Computed values

crystal	space group	system	functional	V/N [Å³ per atom]	observed
LiLa2RuO6	P21/c	-	r2SCAN meta-GGA	12	volume = 12.20 Å³/atom (diffraction)
Ga4 Ti3 V1	P4/mmm	-	DFT (PBE)	15	-
Bi1 Cl1 O4 Pb2	P4mm	-	HSE06+D3	16	-
MnFeSe2	Ibam	-	r2SCAN meta-GGA	24	-
CaMg	Pm-3m	no spin	DFT (PBE)	31	-
Ni3Al6Si	R-3m	-	r2SCAN meta-GGA	14	-
NdHfN2	R-3m	-	DFT (PBE)	14	-
EuHg2Bi	Fm-3m	-	r2SCAN+rVV10	27	-
As2 Ni4 Zr1	P4$_2$/mnm	-	DFT (PBE)	14	-
Ag2 Li3 O10 Tl5	C2/m	-	r2SCAN meta-GGA	13	-
Br12 Ni1 Sc7	R$\bar{3}$	-	r2SCAN+rVV10	26	-
Rb2PdTeO5	P21/m	-	DFT (PBE)	23	-
Ba1 Mg2 P2	I4/mmm	-	r2SCAN+rVV10	24	-
Zr2FeP2	P63/mmc	-	r2SCAN meta-GGA	16	-
La2 Li1 O6 Ta1	P2$_1$/c	-	r2SCAN meta-GGA	13	-
Bi2 Cl1 O4 Pb1	P4/mmm	-	HSE06+D3	17	-